1. ordered ZnSn0.5Ge0.5O3 in No. 146, ε_biax = +3% in the (0001) plane: DFT (PBE) (remark: doubtful) total energy per atom referenced to zero strain 21.42 meV per atom
2. 1T-HfS2, -1% uniaxial strain parallel to [11-20]: PBE+D3(BJ) lowest zone-centre optic mode frequency (negative when imaginary) 151.6 cm^-1
3. HfTiNbN3 in No. 65: DFT (PBEsol) theoretical density 9.567 g/cm3, average nearest-neighbor distance 2.170 Å, lattice constant a 4.374 Å, unit-cell edge length b 13.12 Å, cell length c 4.371 Å
4. Cd6SeSTe4 in P3, +1.2% uniaxial strain along [1-100]: DFT (r2SCAN) conduction-band effective mass 0.10 m_0
5. AgCuIn in No. 160: PET-OMAD-S (machine-learned potential) G_Hill 28.36 GPa, VRH Young's modulus 77.03 GPa, c11 111.2 GPa, c12 70.75 GPa, c13 77.46 GPa, c33 153.7 GPa
6. Cd2Zn2S3Te in Pmmm: DFT (r2SCAN) enthalpy of formation -0.47 eV atom⁻¹
7. Mn2PtPd3Ni6 in No. 25: DFT-LDA net magnetization 1.00 μB/atom
8. TaSbO5 in No. 107: LDA+U (remark: doubtful) hole eff. mass (directional harmonic avg.) 1.465 m_0
9. alpha-Ca: DFT (PBEsol) cell volume per atom 40.6 Å³ per atom [experimental value: volume = 43.93 Å³/atom (298 K, diffraction)]
10. yuanjiangite (AuSn), -4.5% biaxial (11-20) strain at constant perpendicular cell length: PET-MAD-S 1.6 (machine-learned potential) lowest zone-centre optic mode frequency (negative when imaginary) 55.99 cm^-1
11. Tl4V2O7 in P-3m1: DFT (PBE) enthalpy of formation -1.73 eV atom⁻¹
12. SrPbZr2O6 in No. 121: DFT (PBE) theoretical density 6.689 g/cm3, average nearest-neighbor distance 2.212 Å, lattice constant a 5.820 Å, cell length c 8.403 Å, average distance from the Pb site to its 4 nearest neighbors 2.666 Å
13. GdY3Ni4Sb4 in No. 215: MACE-MPA-0 (machine-learned potential) lowest zone-centre optic mode frequency (negative when imaginary) 83.68 cm^-1
14. SiO2 in No. 141, -1.6% uniaxial strain parallel to [100]: DFT (PBE) calculated E_g (direct) 6.493 eV [experimental value: unstrained SiO2 (P42/mnm): optical gap = 8.75 eV (single crystal, 290 K, optical absorption threshold)]
15. WP in P-6m2, at 2.5 GPa: TPSS density of states within about 0.2 eV of the Fermi energy 0.378 states/eV per atom, ⟨v_F⟩ 6.908 10⁵ m/s
16. HfMoSeTe3 in No. 156: rev-vdW-DF2 lattice constant a 3.644 Å, cell length c 13.70 Å, theoretical density 7.759 g/cm3, average nearest-neighbor distance 2.742 Å, shortest Hf–neighbor distance in the first coordination shell 2.653 Å, longest Hf bond length in the first coordination shell 2.889 Å
17. Mg2Mn3AlS8 in No. 166: DFT (PBEsol) cell volume per atom 17.5 Å³ per atom
18. Fe in No. 225: DFT (r2SCAN) (remark: doubtful) cell volume per atom 9.9 Å³ per atom [experimental value: Fe (Im-3m): volume = 11.73 Å³/atom (diffraction)]
19. ordered Sn0.5Si0.5O2 in No. 113, ε_biax = +0.75% in the (001) plane: DFT (PBE) strain perpendicular to the (001) plane -0.409 %
20. TaSiC2 in No. 6, ε_biax = +1% in the (001) plane: DFT-LDA lattice constant a 5.711 Å, unit-cell edge length b 3.214 Å, cell length c 13.04 Å, theoretical density 8.084 g/cm3, average nearest-neighbor distance 1.925 Å, shortest Si–neighbor distance in the first coordination shell 1.854 Å
21. IrSbS in Pca21: DFT (PBEsol) lattice constant a 6.034 Å, unit-cell edge length b 6.022 Å, cell length c 6.032 Å, theoretical density 10.48 g/cm3, average nearest-neighbor distance 2.441 Å [experimental value: a = 6.025, b = 6.025, c = 6.025 Å (diffraction, on the paper's own axes); IrSbS (pyrite type, P213): density = 10.45 g/cm³ (298 K, ordered, X-ray density)]
22. V4Ni4GaSi3 in No. 215: MACE-MPA-0 (machine-learned potential) lowest zone-centre optic mode frequency (negative when imaginary) 128.1 cm^-1
23. Cu2CdSnO4 in No. 164, under 5 GPa pressure: DFT (r2SCAN) net magnetization 0.07 μB/atom
24. ordered Ge0.75Si0.25 in No. 156, -1% uniaxial strain parallel to [0001]: DFT (PBEsol) cell volume per atom 21.8 Å³ per atom
25. ordered CuBr0.5I0.5 in No. 26: GFN1-xTB (tight binding) lowest zone-centre optic mode frequency (negative when imaginary) 39.43 cm^-1
26. Ga2AlAs2Sb in P3m1: DFT (PBEsol) bulk modulus B_0 62 GPa
27. Ba2LaAu3O6 in No. 123: MACE-MPA-0 (machine-learned potential) cell volume per atom 18.2 Å³ per atom
28. ordered MoS0.25Se1.75 in No. 6, ε_biax = +0.75% in the (001) plane: GFN1-xTB (tight binding) (remark: doubtful: it relaxed to a cell whose proportions differ from the given one's by over 8%) hole eff. mass (directional harmonic avg.) 1.234 m_0, total energy per atom referenced to zero strain 1.129 meV per atom, avg. in-plane stress (+ = tension) 1.164 GPa
29. half-Heusler TiCoSb in No. 216: DFT (r2SCAN) calculated band gap E_g 1.20 eV
30. HfSi2CGe2 in No. 156: revPBE cell volume per atom 20.0 Å³ per atom
31. W2S3Te in P3m1: PBE+D3(BJ) lattice constant a 3.234 Å, cell length c 12.52 Å, theoretical density 8.659 g/cm3, average nearest-neighbor distance 2.466 Å
32. ScIn3O6 in R3: SevenNet-l3i5 (machine-learned potential) lowest zone-centre optic mode frequency (negative when imaginary) 125.9 cm^-1